Calculated properties

formula	symmetry	method	volume [Å³/atom]	expt.
Y5Ag2	#15	DFT-r2SCAN	28.8	-
Na4MgGa2SnO8	#10	r²SCAN+rVV10	10.6	-
V3O7 (trivanadium heptoxide)	#9	r²SCAN+rVV10	10.0	-
Ba3Bi2(PO4)4	#15	DFT-HSE06	15.0	volume = 14.60 Å³/atom (diffraction)
Ni8Cu3ZnGa2Ge5	#38	DFT-r2SCAN	13.1	-
NaZr6Co3NiSiAs6	P3m1	DFT-r2SCAN	18.7	-
Cu4Mo5O17	P-1	DFT-HSE06	12.4	volume = 12.15 Å³/atom (diffraction)
wurtzite ZnS	P63mc	r²SCAN+rVV10	19.4	volume = 19.81 Å³/atom (diffraction)